First-principles data

r2SCAN gives Li2SnS3 (Imm2) a V/N of 22.0 Å³/atom. Experimentally, Li2SnS3 (C2/c) has a volume of 18.06 Å³/atom (296 K, diffraction).
r2SCAN+D3(BJ) gives CsK2LiCl4 (Cmmm) a V/N of 28.8 Å³/atom.
PET-OMAD-S+D3(BJ) (machine-learned potential) gives Cu2SbPS8 (C2) a polycrystalline shear modulus in the Voigt-Reuss-Hill approximation of 8.98 GPa, a VRH-averaged elastic modulus E of 23.81 GPa, a highest Gamma-point phonon wavenumber of the calculated cell of 584.7 cm-1 and a ν_VRH of 0.326.
r2SCAN gives BiCuOSe (P4/nmm) (biaxial ε∥ = -0.75%, (001) plane) (remark: without LO-TO splitting) a highest-frequency Γ mode without LO–TO splitting of 429 cm-1.
PBEsol gives Al7As2P4Sb (P1) a ΔEf of -0.45 eV/atom.
PBEsol predicts that AlB2-type ZrB2 (P6/mmm) has a lowest q = 0 optical phonon frequency ν_opt (minus sign if imaginary) of 461.7 cm-1.
HSE06 gives BaCaClP (R3m) a calculated minimum direct band gap of 2.212 eV.
r2SCAN gives the mercury tin chloride HgSnCl6 (R-3) a V/N of 25.6 Å³/atom.
WC predicts that the platinum boride PtB (Pnma) (lattice fixed to that of NiB) has a calculated Eg of 0.00 eV.
M06-SX predicts that rock-salt InP (Fm-3m) (-0.75% uniaxial strain along [111]) has a density of states within about 0.2 eV of the Fermi energy of 0.376 states/eV per atom, a ⟨vF⟩ of 8.564 10⁵ m/s, an elastic strain energy of 0.543 meV/atom and a σ_uniaxial (tensile > 0) of -0.771 GPa.
HSE03 predicts that L12 Rh3Ti (ε_[111] = +1.5%, uniaxial) has a density of states within about 0.2 eV of the Fermi energy of 0.660 states/eV per atom, a ⟨vF⟩ of 5.202 10⁵ m/s, an elastic strain energy of 4.190 meV/atom and a σ_uniaxial (tensile > 0) of 6.425 GPa.
PBEsol gives LaErIr2Al intermetallic (C2) (remark: doubtful: a label or description may not fit the structure that was computed) a lattice parameter along the a axis of 7.078 Å.